DFT results

## HfZr2Cu (P4/mmm), Ta substituting for Hf, 1 in 8
PBEsol results
substitution energy E_sub: 0.45 eV

## monoclinic Sn₂Si₅ (C2/m, No. 12)
LDA results
theoretical E_gap (HOMO-LUMO): 0.093 eV

## orthorhombic Fe₄NiAl₃ (Cmmm, No. 65)
MS-PBEl results
remark: doubtful: it includes the strain energy of another functional's geometry
E_f: -0.16 eV atom⁻¹

## monoclinic CsH₄AlO₂F₄ (C2/c, No. 15), neutral native H interstitial, 24-atom cell, μi = μi(pure element)
optPBE-vdW results
remark: doubtful: it includes the strain energy of another functional's geometry
defect formation energy: 2.62 eV

## Pb4SnS5 (C2/m), (110) surface, 7.8 Å film
mBEEF results
electron affinity (EA): 3.59 eV

## GaAlBi2 (R3m), (11-20) surface, 6.7 Å film
PBEsol results
remark: doubtful
workfunction: 4.51 eV

## MgRuO4, (001) film, about 8 Å thick ({101} on the underlying tetragonal axes)
PBEsol results
lattice parameter along the a axis: 4.518 Å
cell parameter along the b axis: 5.599 Å
avg. NN distance rNN: 1.858 Å
z_max − z_min of the atomic positions: 6.722 Å

## trigonal WMo₃Se₇Te (P3m1, No. 156), Bi atom occupying a W lattice site, sublattice concentration 1/4
MS0 results
remark: doubtful: it includes the strain energy of another functional's geometry
substitution energy E_sub: 5.19 eV

## cubic YMn₃Ga₄O₁₂ (Im-3, No. 204)
r2SCAN results
remark: not the ground state
E_f: -2.29 eV atom⁻¹

## tetragonal FePt₂ (I4₁/amd, No. 141), (001) facet, 11.5 Å thick film
HISS results
DOS within ~0.2 eV of EF: 0.371 states/eV per atom
maximum site-projected spin moment: 3.730 Bohr magnetons

## monoclinic Ba₂CaPt₇B₂ (C2/m, No. 12), neutral B-site vacancy, cell size N_atoms = 36
r2SCAN results
average outward movement of the atoms coordinating the defect site: -0.005 Å
largest displacement of a host atom: 0.141 Å

## tetragonal CsLi₂Br₃ (P-4m2, No. 115), Te atom occupying a Br lattice site (4-fold site), sublattice concentration 1/24
r²SCAN+rVV10 results
substitution energy E_sub: 3.44 eV

## Ge2N2O (Cmc21), Se substituting for N, 1 in 16
r2SCAN results
remark: doubtful
substitution energy E_sub: 3.26 eV

## TiCrP (P-62m)
optB88-vdW results
volume: 12.8 A^3/atom
experiment: volume 12.96 Å³/atom (diffraction)

## Y2Pt2Sn (P4/mbm), (100) surface, 7.6 Å film
r2SCAN results
surface energy per unit area: 1.45 J/m²

## Li6TaNb4VCo6Al6 (P1)
r2SCAN results
bulk modulus B0: 138 GPa

## tetragonal Co₃Pt₂Pd₂Ni (P-4m2, No. 115), Cu atom occupying a Pd lattice site, sublattice concentration 1/8
r2SCAN results
substitution energy E_sub: 0.24 eV

## MgHgZn2Se4 (I-42m), Bi substituting for Se, 1 in 16
PBEsol results
remark: doubtful
substitution energy E_sub: 2.46 eV

## ScNiC₂, thin film exposing the (100) face, approx. thickness 8 Å, Cu instead of the outermost Ni
PBEsol results
avg. NN distance rNN: 1.728 Å
z_max − z_min of the atomic positions: 6.817 Å
nearest-neighbor distance between a substituted site and the rest of the film: 2.066 Å

## cubic EuPd₃ (Pm-3m, No. 221), (111) facet, 9.5 Å thick film
HSE06 results
remark: doubtful: it includes the strain energy of another functional's geometry
surface energy per unit area: 0.93 J/m²

## orthorhombic YScIn₂N₄ (Cmmm, No. 65), neutral antisite Sc on the Y sublattice, 32-atom cell, μi = μi(pure element)
PBEsol results
defect formation energy: -0.19 eV

## orthorhombic PbSrHfS₄ (Cmmm, No. 65)
PBEsol results
remark: doubtful
electron band mass: 0.23 m₀

## monoclinic Mg₂ScZn₉ (C2/m, No. 12), neutral interstitial B atom, cell size N_atoms = 36
TM results
DOS within ~0.4 eV of EF: 0.335 states/eV per atom

## rhombohedral Ti₂CAs (R-3m, No. 166), Mn atom occupying a Ti lattice site, sublattice concentration 1/14
r2SCAN results
DOS within ~0.4 eV of EF: 0.549 states/eV per atom